Computed values

YInPbCl6 [P312] | DFT-PBEsol | average volume per atom: 32.3 Å3/atom
TaSe₂ (tantalum(IV) selenide) [No. 166], +1.6% strain applied along the [11̄00] axis | r²SCAN+D3(BJ) | average volume per atom: 22.6 Å3/atom [lab value: unstrained TaSe2 (P63/mmc): volume 21.67 Å³/atom (diffraction)]
LaZn2GeC [Cmcm], +0.8% biaxial strain in the (001) plane | PET-MAD-S 1.6 (machine-learned potential) | average volume per atom: 17.5 Å3/atom
S1 Sb1 [No. 186] | rVV10 | average volume per atom: 30.1 Å3/atom
Ca1 O9 Pb2 Zr3 [No. 65], external pressure of 4.5 GPa | DFT-r2SCAN | average volume per atom: 13.9 Å3/atom
Ba1 S4 Sr1 Zr1 [No. 107] | DFT-PBEsol | average volume per atom: 26.3 Å3/atom
Ge4 Ni3 Pt2 [No. 156] | DFT-r2SCAN | average volume per atom: 14.7 Å3/atom
Co2 Ni1 Pd6 [No. 69] | PET-OMat-S (machine-learned potential) | average volume per atom: 13.9 Å3/atom
Pd1 Ru1 Ti6 [No. 200] | DFT-PBEsol | average volume per atom: 15.4 Å3/atom
Re3 Ru1 [No. 44], -1.2% strain applied along the [001] axis | PET-OMat-S (machine-learned potential) | average volume per atom: 14.6 Å3/atom
Ti2Ni6B [Fm-3m] | WC | average volume per atom: 11.1 Å3/atom
Cu1 Nd1 Si1 [No. 129] | DFT-PBEsol | average volume per atom: 18.6 Å3/atom [lab value: Cu1 Nd1 Si1 (P63/mmc): volume 20.01 Å³/atom (diffraction)]
As3 Ba2 Pd2 Pt2 [No. 119] | PET-MAD-S 1.6 (machine-learned potential) | average volume per atom: 22.0 Å3/atom
Cl2 Li5 N1 [No. 71] | PBEsol+D3(BJ) | average volume per atom: 14.7 Å3/atom
N3 O1 Ta1 Y2 [No. 71], external pressure of 5 GPa | DFT-PBEsol | average volume per atom: 13.1 Å3/atom
Mg2SnSiAs4 [I-4], +1% biaxial strain in the (100) plane | PET-MAD-S 1.6 (machine-learned potential) | average volume per atom: 25.8 Å3/atom
Na2O [Fd-3m], -2% biaxial strain in the (111) plane | PET-OMAD-S+D3(BJ) (machine-learned potential) | average volume per atom: 39.3 Å3/atom [lab value: unstrained Na2O (Fm-3m): volume 14.25 Å³/atom (diffraction)]
Al3 O14 Si2 Sr3 V1 [No. 150] | DFT-r2SCAN | average volume per atom: 12.4 Å3/atom
TaW4MoN6 [P-6m2] | DFT-PBEsol | average volume per atom: 10.1 Å3/atom
Al1 Ga2 Lu1 Ni4 [No. 166], (101̄0) plane strained biaxially by +0.5% | DFT-PBEsol | average volume per atom: 13.6 Å3/atom
Co6 Ru1 [No. 12], (100) plane strained biaxially by -0.5% | DFT-PBEsol | average volume per atom: 10.8 Å3/atom
RhPd8 [I4/mmm] | GFN1-xTB (tight binding) | average volume per atom: 15.7 Å3/atom
ordered Mg₀.₅Cd₀.₅Te [No. 8] | DFT-PBEsol | average volume per atom: 33.8 Å3/atom
Mg2HfZrN4 [P2/m], +2% biaxial strain in the (001) plane | DFT-HSE06 | average volume per atom: 11.7 Å3/atom
ordered Mg₀.₈Hg₀.₂S [No. 166] | DFT-r2SCAN | average volume per atom: 18.3 Å3/atom
Fe2 Mn1 Si1 [No. 123], FM configuration | DFT-PBEsol | average volume per atom: 10.5 Å3/atom [lab value: Fe2 Mn1 Si1 (Fm-3m): volume 10.92 Å³/atom (diffraction)]
Li (elemental lithium) [No. 139] | DFT-PBEsol (remark: doubtful) | average volume per atom: 20.0 Å3/atom [lab value: Li (Im-3m): volume 21.05 Å³/atom (20 K, diffraction)]
Ag1 Co1 [No. 156] | DFT-PBEsol | average volume per atom: 13.7 Å3/atom
ordered LaPtSi₀.₅Ge₁.₅ [No. 38], +3% strain applied along the [001] axis | PET-OMat-S (machine-learned potential) | average volume per atom: 21.2 Å3/atom
ordered Mg₀.₂₅Cd₀.₂₅Hg₀.₅Se [No. 42] | DFT-HSE06 | average volume per atom: 28.6 Å3/atom
Au1 Ga1 O2 [No. 194] | DFT-PBEsol | average volume per atom: 12.0 Å3/atom
ErMoN2 [R-3m] | DFT-r2SCAN (remark: not the ground state; doubtful: the cell isn't fully relaxed) | average volume per atom: 11.6 Å3/atom